Calculated properties

Task: estimate the PBEsol result for a (010)-oriented film of CoCuSi2 (thickness ≈ 11 Å, indices referred to the ordered cell, Li substituted for the outermost Cu).
Answer: calculated VBM–CBM gap 0.0 eV

Q: What does GW (G0W0 from PBE) give for LiNO2 (Imm2)?
A: The calculated VBM–CBM gap is 5.5 eV.

Q: What does PBE+D3(BJ) give for Bi2SSeTe (R3m)?
A: The calculated VBM–CBM gap is 0.8 eV.

Experiment gives bulk Sb2Se1.5Te1.5 (alloy) an optical gap of 0.09 eV (optical properties).
Task: estimate the HSE06@PBE result for a two-dimensional crystal of ordered Sb2Se1.5Te1.5 (C2/m) (layer number N = 1).
Answer: calculated VBM–CBM gap 1.0 eV

Task: estimate the HSE06@PBE result for a (100) slab of ordered Hf0.5Zr0.5O2 (P21) (d_slab = 5.0 Å).
Answer: calculated VBM–CBM gap 5.1 eV

Q: What does PBEsol+D3 give for Si2N2O (Cmc21)?
A: The calculated VBM–CBM gap is 4.9 eV.

Task: estimate the r²SCAN result for a (110) slab of YSc3InN5 (I4mm) (d_slab = 6.9 Å).
Answer: calculated VBM–CBM gap 1.2 eV

Q: What does r²SCAN give for a (0001)-oriented film of GaAlO3 (slab thickness of about 9 Å)?
A: The calculated VBM–CBM gap is 4.2 eV.

When Ga0.5In0.5As (alloy) is measured, the band gap is 0.8 eV (polycrystal, 100 K, direct, n = 5e16 to 2.5e18 cm-3, photoconductivity).
Q: What does PBEsol give for a (11-20) slab of CuPt-ordered Ga0.5In0.5As (R3m) (d_slab = 8.3 Å)?
A: The calculated VBM–CBM gap is 1.0 eV.

Task: estimate the PBEsol result for VNbC2 (P-6m2).
Answer: calculated VBM–CBM gap 0.0 eV

Task: estimate the PBE result for a (101) slab of CuO (P42/mmc) (d_slab = 5.0 Å).
Answer: calculated VBM–CBM gap 0.0 eV

Experimentally, bulk GaP0.5As0.5 (alloy, F-43m) has a band gap of 2.0 eV (300 K).
Q: What does HSE06@PBE give for a (100) slab of ordered GaP0.5As0.5 (C2/m) (d_slab = 6.6 Å)?
A: The calculated VBM–CBM gap is 2.2 eV.

Task: estimate the r²SCAN result for a (001) slab of alpha-cristobalite-like CO2 (d_slab = 9.9 Å).
Answer: calculated VBM–CBM gap 6.3 eV

Task: estimate the PBEsol result for the (100) surface of ZrLiSiAs (P4/nmm) (3.6 Å film).
Answer: calculated VBM–CBM gap 0.0 eV

Q: What does mBJ give for Rb2KB2Ta3O12 (Amm2)?
A: The calculated VBM–CBM gap is 4.0 eV.

Q: What does LDA give for the (010) surface of Ti4CN3 (C2/m) (7.5 Å film)?
A: The calculated VBM–CBM gap is 0.0 eV.

Q: What does HSE06@PBE give for a sheet of GeC (P63/mmc) (1 layer)?
A: The calculated VBM–CBM gap is 2.8 eV.

Q: What does HSE06@PBE give for a (110) film of InP (about 10 Å thick, with As for the outermost P)?
A: The calculated VBM–CBM gap is 1.5 eV.

In the lab, bulk LaIn3 (AuCu3 type, Pm-3m) shows a band gap of 0 eV (a metal, no gap).
Task: estimate the LDA result for the (111) surface of LaIn3 (Pm-3m) (10.9 Å film).
Answer: calculated VBM–CBM gap 0.0 eV

Q: What does PBEsol give for NiAg (P4/mmm)?
A: The calculated VBM–CBM gap is 0.0 eV.

Task: estimate the LDA result for MgAl2 (Cmcm).
Answer: calculated VBM–CBM gap 0.0 eV

Q: What does PBE give for a (100) slab of TiCoNiSi2 (I-4m2) (d_slab = 7.1 Å)?
A: The calculated VBM–CBM gap is 0.0 eV.

When bulk LiGaO2 (Pna21) is measured, the band gap is 5.2 eV.
Q: What does PBE give for the (11-20) surface of alpha-LiGaO2 (R-3m) (8.7 Å film)?
A: The calculated VBM–CBM gap is 2.6 eV.

Experiment gives bulk AuGa (Pnma) a band gap of 0 eV (a metal, no gap).
Q: What does PBE give for the (100) surface of AuGa (Pnma) (6.2 Å film)?
A: The calculated VBM–CBM gap is 0.0 eV.

Q: What does HSE06 give for GeBiSbSe4 (R3m) (remark: doubtful: the step to a band edge, which was taken from another method's bands, may not hold here)?
A: The calculated VBM–CBM gap is 0.2 eV.

As measured, bulk RhGe (P213) has a band gap of 0 eV (metallic, no gap).
Q: What does PBEsol give for a (001) slab of FeSi-type RhGe (d_slab = 4.8 Å)?
A: The calculated VBM–CBM gap is 0.0 eV.

Q: What does PBEsol0 give for ordered Na0.5Li0.5Ge2N3 (Cm)?
A: The calculated VBM–CBM gap is 4.7 eV.

Task: estimate the HSE06 result for YScN2 (P4/mmm).
Answer: calculated VBM–CBM gap 1.0 eV

Q: What does PBE0@PBE give for K4ZnAs2 (R-3m)?
A: The calculated VBM–CBM gap is 2.0 eV.

Measurements on bulk Zr3Al (Pm-3m) find a band gap of 0 eV (a metal, no gap).
Task: estimate the r²SCAN result for the (0001) surface of Zr3Al (P63/mmc) (10.0 Å film).
Answer: calculated VBM–CBM gap 0.0 eV

Q: What does GW (G0W0 from PBE) give for Na4HF3 (Pm-3m)?
A: The calculated VBM–CBM gap is 9.0 eV.

As measured, WMoS4 (alloy, P63/mmc) has an optical gap of 1.87 eV (1 layer, reflectance contrast at room temperature).
Q: What does LDA give for a sheet of WMoS4 (Cm) (1 layer)?
A: The calculated VBM–CBM gap is 1.8 eV.